## TiS3 (No. 11)
DFT-r2SCAN results
separation ΔE between the top valence band and the next lower band at the hole band edge: 0.11 eV

## Sr4Zr3O10 (No. 42)
DFT-r2SCAN results
mass density: 5.18 g cm⁻³
signed distance to the hull of all other phases (positive above): 40 meV per atom
cohesive energy per atom: 6.56 eV atom⁻¹

## Dy4Zr3SnO14 (No. 166)
DFT-HSE06 results
remark: 4f levels left out
theoretical Eg^dir: 4.83 eV

## BiMnO(AsO4) (P-1)
DFT-r2SCAN results
B0: 62 GPa

## 2H-AgGaO2
r²SCAN+U+rVV10 results
B0: 166 GPa
experiment: AgGaO2 (3-layer polytype, R-3m): bulk modulus 169 GPa (powder, synchrotron XRD to 9.7 GPa)

## WSe11F72 (No. 147)
optB86b-vdW results
mass density: 3.41 g cm⁻³
signed distance to the hull of all other phases (positive above): 1 meV per atom

## Zr2V3Si4(011) slab (No. 62)
DFT-r2SCAN results
E_surf: 2.35 J/m²

## Ca35AuN12Te18 (P1), (1-20) surface
r²SCAN+rVV10 results
E_surf: 0.77 J/m²

## DyAgTe2 (No. 113)
DFT-HSE06 results
remark: 4f levels left out
theoretical bandgap energy: 1.42 eV

## PbC2O4 (No. 15)
r²SCAN+rVV10 results
enthalpy of formation: -1.32 eV atom⁻¹
experiment: PbC2O4 (P-1): formation enthalpy -851.4 kJ/mol, or -1.261 eV/atom (298 K)

## Hf15NbO32 (No. 1)
DFT-r2SCAN results
enthalpy of formation: -3.73 eV atom⁻¹

## LaIr2 (No. 227)
DFT-r2SCAN results
equilibrium crystal shape (ECS) elongation: 1
flatness of the Wulff polyhedron: 1
Wulff-averaged surface energy: 1.739 J/m²
5 nm particle formation energy: -0.529 eV atom⁻¹
equilibrium morphology sphericity: 0.98